First-principles data

## SnBr4 [P21/c], at 6 GPa
rev-vdW-DF2 results
hole effective mass (harmonic mean over directions): 0.633 m_e

## Sc₄Mn₇Al [P-3m1], -3% uniaxial strain along [11-20], other dimensions held
PBEsol results
computed band gap Eg: 0.00 eV

## alpha-Ga2O3 [R-3c], -2.4% biaxial strain in the (0001) plane
r2SCAN results
total (electronic + ionic) dielectric constant: 12.9
experiment: Ga2O3 (alpha, corundum, R-3c): static permittivity = 18.01 (film, along c, 300 K, infrared ellipsometry with LST relation)

## NbPtSi [F-43m]
PBE results
remark: without LO-TO splitting
maximum zone-center phonon frequency (no LO-TO splitting): 237 1/cm

## K₂PtC₂ [P-3m1], +1.8% shear strain between [11-20] and [1-100]
PBE results
remark: doubtful
relative permittivity εr (electronic contribution, averaged over directions): 8.479
isotropically averaged refractive index n(λ → ∞): 2.912

## HfVTi₂O₈ [Cmmm]
PBEsol results
remark: doubtful
density of states N(E) averaged over approximately EF ± 0.4 eV: 0.274 states/eV per atom
spin polarization near the Fermi level: 92.05 %

## Mo2WO9 [P-3m1]
PBE+U results
computed band gap Eg: 0.25 eV

## MoS₂, nanosheet
HSE06 results
computed band gap Eg: 2.31 eV

## CsRbZrCl₆ [F-43m]
PBE results
remark: doubtful
me*: 2.46 m_e

## WMoO6 [P4cc], -1.5% biaxial strain in the (100) plane
CHGNet 0.3.0 (machine-learned potential) results
remark: doubtful
total energy per atom referenced to zero strain: 4.134 meV/atom
mean in-plane stress (negative in compression): -3.073 GPa

## ZrW₂N₃ [C2/m]
PBEsol results
computed band gap Eg: 0.00 eV

## NiIn₂O₄ [Fd-3m]
LDA results
density of states N(E) averaged over approximately EF ± 0.4 eV: 0.486 states/eV per atom
spin polarization near the Fermi level: -99.23 %
maximum atom-resolved spin moment: 1.574 μ_B

## BaPbTi₂O₆ [P4mm]
PBE results
formation energy per atom: -2.70 eV per atom

## Na₆AsPSe₈ [P-4], -0.75% biaxial strain in the (001) plane
MACE-MPA-0 (machine-learned potential) results
remark: doubtful
total energy per atom referenced to zero strain: 0.342 meV/atom
mean in-plane stress (negative in compression): -0.282 GPa

## W₃ZrS₆Se₂ [Imm2]
rev-vdW-DF2 results
formation energy per atom: -0.97 eV per atom

## Ni₃Fe₄ [C2/m]
LDA results
remark: doubtful: it includes the strain energy of another functional's geometry
formation energy per atom: 0.15 eV per atom

## BiGaS₂Te [Imm2]
PBEsol results
computed band gap Eg: 0.75 eV

## AuCu [P4/mmm], on the lattice of NiCu
PBEsol results
density of states N(E) averaged over approximately EF ± 0.2 eV: 0.206 states/eV per atom
average vF: 12.19 10⁵ m/s
direction-averaged ωp: 9.092 eV
in-plane Drude plasma frequency: 8.655 eV
Drude plasma energy ħω_p along the c axis: 9.909 eV
direction-averaged ρλ: 7.843 10⁻¹⁶ Ω m²

## AgCrSSe [R3m]
PBE results
me*: 0.38 m_e

## Sr₂ZrO₄ [Pbam], -1% biaxial strain in the (010) plane
rigid-ion Morse (force field) results
total energy per atom referenced to zero strain: 1.603 meV/atom
mean in-plane stress (negative in compression): -1.674 GPa

## LiFe6Ge3Si [R3m], -3.6% uniaxial strain along [0001]
PBE results
average lateral strain: 0.783 %

## In₂SeS, nanosheet, +2% biaxial strain in its plane
LAK results
remark: doubtful
CBM depth below vacuum: 4.59 eV

## 21R-SiC
LDA results
computed band gap Eg: 1.89 eV
experiment: band gap = 2.86 eV (21R, 4.2 K, indirect, exciton gap (exciton binding energy not added))

## hcp Pd [P6₃/mmc]
PBE results
density of states N(E) averaged over approximately EF ± 0.2 eV: 2.449 states/eV per atom
average vF: 2.358 10⁵ m/s